compound; space group; theory; calculated Eg [eV]; observed
ilmenite-type ZnSnO3; R-3; DFT-HSE06; 3.34; optical gap = 3.7 eV (at an unstated temperature, by optical absorption)
Ga3O3N; Imm2; DFT-HSE06; 2.42; -
Ba6Al2O8(O2); I4/m; DFT-HSE06; 3.81; -
cubic Co20Al3B6; Fm-3m; DFT-PBEsol; 0.00; -